First-principles data

crystal; symmetry; case; experiment; functional; remark; work function [eV]
Fe₃Ni₂; -; (0001)-oriented slab, t_film ≈ 8 Å, surface ∥ parent {111}_cubic; -; GGA-PBE; -; 3.79
Ag; -; (111) face, d_slab = 21.5 Å; work function = 4.6 eV (fcc, (111) face, 300 K, UPS secondary electron cutoff); GGA-PBE; -; 4.42
Ta₂NbSi₆; C222; (001) face, d_slab = 13.2 Å; -; r²SCAN; -; 4.19
Fe₂Ni₂AsP; R-3m; (11-20) face, d_slab = 5.6 Å; -; PW91; -; 4.15
AgAl5; C2/m; (100) surface, 14.0 Å film; -; optB86b-vdW; -; 4.16
Au; -; (001) face, d_slab = 6.2 Å; work function = 5.47 eV (fcc, single crystal, (001) face); GGA-PBEsol; -; 5.28
FeNiTe₂; P-3m1; (11-20) face, d_slab = 7.8 Å; -; GGA-PBEsol; doubtful; 4.34
Mo₂Re; Fmmm; (100) face, d_slab = 7.8 Å; -; vdW-DF-cx; -; 3.71
CaF2-type NiSi₂; -; (110) face, d_slab = 11.4 Å; NiSi2 (Fm-3m): work function = 5.03 eV; r²SCAN; -; 4.64
MoNi4; I4/m; (001) surface, 7.0 Å film; -; GGA-PBE; -; 4.72
PdSe2; Pa-3; (010) surface, 6.3 Å film; PdSe2 (puckered pentagonal layered, Pbca): work function = 4.88 eV (film, 20 layers, Kelvin probe force microscopy); GGA-PBEsol; -; 5.25
Au₃In; Pmmn; (100) face, d_slab = 7.2 Å; -; GGA-PBE; -; 4.76
ZrTa₂Si₆; C222; (001) face, d_slab = 13.4 Å; -; GGA-PBE; -; 4.12
PdNi5; -; (100) film, about 8 Å thick ({110} on the underlying cubic axes), with Pt for the outermost Ni; -; r²SCAN; -; 5.37
Zr₂NbCN₂; Imm2; (010) face, d_slab = 4.5 Å; -; r²SCAN; -; 2.68
ZnCdO₂; -; (110)-oriented slab, t_film ≈ 9 Å, surface ∥ parent {100}_cubic; -; GGA-PBE; -; 4.83
1T-Nb2CS2; P-3m1; sheet, 2 layers; -; PBE+D3(BJ); -; 5.59
WSi₂; -; (110)-oriented slab, with a thickness of about 11 Å; -; GGA-PBE; -; 4.29
Ta2PdSe6; C2/m; sheet, 1 layer; -; DFT-LDA; -; 5.42
TaS2; R-3m; sheet, 2 layers; TaS2 (P63/mmc): work function = 5.6 eV; PBE+D3(BJ); -; 5.09
Ge₄H; -; ultrathin sheet, Br-terminated in place of the outermost H; -; DFT-LDA; doubtful; 5.62
KNiFeAs₂; I-4m2; (100) face, d_slab = 5.7 Å; -; GGA-PBE; doubtful; 3.76
fcc Co; -; (110) face, d_slab = 6.1 Å; Co (fcc, Fm-3m): work function = 5 eV; GGA-PBE; -; 3.51
NiAs-type NiTe; P63/mmc; (10-10) surface, 3.4 Å film; -; DFT-LDA; -; 4.49
Sn4Ge3; C2/m; (001) surface, 12.1 Å film; -; SCAN; -; 4.33
NiZnAl₄; I422; (100) face, d_slab = 9.1 Å; -; r²SCAN; -; 4.21
B1 YSb; -; (001) face, d_slab = 15.3 Å; -; GGA-PBEsol; -; 4.23
FeB; -; (001) film, about 7 Å thick, with Ga for the outermost B; -; GGA-PBEsol; -; 4.29
Sb₂Te₃; -; neutral Te-on-Sb antisite defect in a sheet, calculated in a cell of 35 atoms; -; LAK; -; 4.18
B2 NiAl; Pm-3m; (110) surface, 12.0 Å film; work function = 4.81 eV (CsCl structure (B2), (110) face, photoemission low-energy cutoff); DFT-LDA; -; 4.97
Si₃C₂Ge; C2; (100) face, d_slab = 5.1 Å; -; PW91; doubtful; 5.02
InTe; -; (001)-oriented slab, t ≈ 9 Å, outermost In atoms replaced with Cd; -; r²SCAN; -; 4.43